Compound & Symmetry & System & Theory & Mean atomic volume [A^3/atom] & experiment \\
\hline
tetragonal Nb1 O4 Pd1 & I4/mcm & - & DFT (r2SCAN) & 10.4 & - \\
rhombohedral Li1 Rh1 S2 & R$\bar{3}$m & - & r2SCANh & 15.8 & - \\
Sr2B & I4/mmm & - & DFT (r2SCAN) & 37.7 & - \\
trigonal Ga1 Pt3 Ru3 & P3m1 & - & DFT (r2SCAN) & 14.3 & - \\
triclinic Al1 B1 O5 V1 & P$\bar{1}$ & - & r2SCAN+U & 8.7 & - \\
triclinic Cu1 Hf1 O3 & P$\bar{1}$ & - & DFT (r2SCAN) & 11.0 & - \\
monoclinic Bi2 O5 & C2/c & no spin & r2SCAN+rVV10 & 13.3 & - \\
MgSiO3 & P63/mmc & no spin & DFT (r2SCAN) & 9.3 & MgSiO3 (Pbca): volume 10.41 Å³/atom (diffraction) \\
hexagonal Mn1 Ni3 & P6$_{3}$/mmc & - & DFT (r2SCAN) & 11.2 & Mn1 Ni3 (Pm-3m): volume 11.60 Å³/atom (diffraction) \\
trigonal Fe1 Te2 & P$\bar{3}$m1 & - & rev-vdW-DF2 & 23.1 & Fe1 Te2 (Pnnm): volume 21.44 Å³/atom (diffraction) \\
trigonal As4 Mg3 Sb2 & P$\bar{3}$m1 & - & r2SCAN+rVV10 & 23.4 & - \\
rhombohedral In1 Pb1 Te1 & R$\bar{3}$m & - & optB86b-vdW & 38.1 & - \\